{"compound": "InGaP2 (100)", "space_group": "Pmn21", "system": "film thickness 6.1 Å", "method": "GGA-PBE", "E_vac − E_CBM [eV]": 4.33}
{"compound": "orthorhombic indium monosulfide", "space_group": "Pnnm", "method": "MACE-MPA-0+D3(BJ) (machine-learned potential)", "average volume per atom [Å^3/atom]": 23.4, "measured": "volume = 23.29 Å³/atom (diffraction)"}
{"compound": "Y2BNBr2", "system": "phosphorus at the nitrogen position in a sheet, sublattice concentration 1/4", "method": "PW91", "remark": "doubtful: it includes the strain energy of another functional's geometry", "ΔE_sub [eV]": 0.98}
{"compound": "AlGa2N3 (100)", "space_group": "Imm2", "system": "film thickness 6.3 Å", "method": "HSE06@PBE", "calculated energy gap [eV]": 3.12, "measured": "AlGa2N3 (alloy, P63mc): band gap = 4.09 eV (film, photoluminescence peak)"}